DFT results

- ordered Rb0.5Na0.5NbO3 [Pm]: DFT-PBEsol (remark: doubtful: it relaxed to a cell whose proportions differ from the given one's by over 8%) volume per atom 12.9 A^3/atom
- W3Ge [Pm-3n]: DFT-r2SCAN volumetric mass density 16.96 g/cm³, mean distance to the closest neighbouring atom 2.554 Å, cell parameter a 4.963 Å, average W-site bond length (14 nearest neighbors) 2.884 Å
- NbAs2 (niobium arsenide) [P6_422]: DFT-PBEsol lowest zone-centre optic mode frequency (negative when imaginary) 100.2 cm⁻¹
- SnGeSi4 [P3m1], +1.6% uniaxial strain along [0001]: DFT-HSE06 energy relative to the unstrained structure 2.944 meV atom⁻¹, uniaxial stress σ (positive in tension) 2.571 GPa
- In4Al2P3Sb3 [P3m1]: DFT-r2SCAN (remark: without LO-TO splitting) ω_max(Γ) 426 cm⁻¹
- Ti-Ir-In compound TiIr2In [I4/mmm]: DFT-HSE06 density of states within about 0.2 eV of the Fermi energy 0.217 states/eV per atom, average Fermi velocity 8.778 10⁵ m/s
- Ca-In-Ga compound Ca3In2Ga [Cmmm]: DFT (LDA) density of states within about 0.2 eV of the Fermi energy 0.463 states/eV per atom
- Li2AgAuZrS4 [I222]: DFT-r2SCAN formation energy per atom -1.08 eV atom⁻¹
- ordered CdSn0.5Si0.5P2 [I-4]: DFT (LDA) (remark: doubtful: it includes the strain energy of another functional's geometry) formation energy per atom -0.13 eV atom⁻¹
- InGeS [R-3m]: DFT (LDA) (remark: without LO-TO splitting) ω_max(Γ) 291 cm⁻¹
- ordered In0.25Al0.75P [Pmm2], on the lattice of InAl3As4: DFT (LDA) calculated energy gap 1.53 eV
- Mo-Nb-Al compound MoNbAl2 [P4/mmm]: PET-OMat-S (machine-learned potential) (remark: without LO-TO splitting) ω_max(Γ) 327 cm⁻¹
- ZrPt2S2Se4 [P3m1]: r2SCAN+D3(BJ)+SOC formation energy per atom -0.87 eV atom⁻¹
- MgCuP (magnesium copper phosphide) [P4/nmm]: DFT-HSE06 (remark: doubtful: it includes the strain energy of another functional's geometry) formation energy per atom -0.51 eV atom⁻¹
- SrAl2SnSi (strontium aluminum tin silicide) [I4mm]: DFT (LDA) formation energy per atom -0.29 eV atom⁻¹
- LiIrSe2 [R-3m], +1.5% biaxial strain in the (11-20) plane: DFT-HSE06 calculated E_g (direct) 1.859 eV
- ordered Hf0.5Zr0.5RuSb [P-4m2], -1.2% uniaxial strain along [110]: MACE-MPA-0 (machine-learned potential) energy relative to the unstrained structure 1.841 meV atom⁻¹, uniaxial stress σ (positive in tension) -2.313 GPa
- Ti3ReCo2 [P4/mmm]: DFT-r2SCAN (remark: without LO-TO splitting) ω_max(Γ) 330 cm⁻¹
- Sr3Al2As4 (strontium aluminum arsenide) [C2/c]: DFT (LDA) (remark: doubtful: it includes the strain energy of another functional's geometry) formation energy per atom -0.99 eV atom⁻¹
- Li-Mo-Os-In compound LiMoOsIn [F-43m]: WC volume per atom 15.2 A^3/atom
- Au3Al2GaSe6 (gold aluminum gallium selenide) [C2/m]: DFT-r2SCAN effective mass of electrons 0.15 mₑ
- Au2GeTe3 [Cmc2_1], on the lattice of Au2SiTe3: rVV10 lowest zone-centre optic mode frequency (negative when imaginary) 17.85 cm⁻¹
- ordered NdP0.5Sb0.5 [P4/mmm]: MACE-MPA-0 (machine-learned potential) (remark: not the ground state) bulk elastic modulus 62 GPa
- Be3MgCd2Se6 [C2]: DFT-r2SCAN average high-frequency dielectric constant 5.704, directionally averaged long-wavelength refractive index 2.388
- IrPdO4 (iridium palladium oxide) [Cmmm]: PBEsol+SOC magnetization M 0.07 μ_B/atom
- NiAuSn [I4/mmm], -0.75% uniaxial strain along [100]: DFT-PBEsol density of states within about 0.2 eV of the Fermi energy 0.659 states/eV per atom, energy relative to the unstrained structure 0.314 meV atom⁻¹, uniaxial stress σ (positive in tension) -0.743 GPa
- AgGaAl5 [P4/mmm]: DFT-r2SCAN formation energy per atom 0.09 eV atom⁻¹
- Sr2AlNbO6 (strontium aluminum niobium oxide) [I4/m], -1.2% uniaxial strain along [110]: DSH+SOC calculated E_g (direct) 5.803 eV
- In6GaP7 [R3m], on the lattice of In6GaAs7: DFT-HSE06 calculated energy gap 0.72 eV
- tetragonal SrTiO3 [I4/mcm], +1% uniaxial strain along [100]: DFT-HSE06 calculated energy gap 3.31 eV; vs measured: unstrained SrTiO3 (perovskite, I4/mcm): band gap = 3.26 eV (single crystal, 3 K, optical absorption)
- Mn8BC3 [P422]: DFT-r2SCAN (remark: doubtful: the cell and its end members may not have kept one structure) energy of mixing ΔE_mix (reference states: Mn2B and Mn2C, both in space group I4/mcm) 124.8 meV atom⁻¹
- HfO2 [Pca21], -3% uniaxial strain along [001]: evGW0@r2SCAN calculated E_g (direct) 6.614 eV; vs measured: unstrained HfO2 (phase not stated): smallest direct gap = 5.9 eV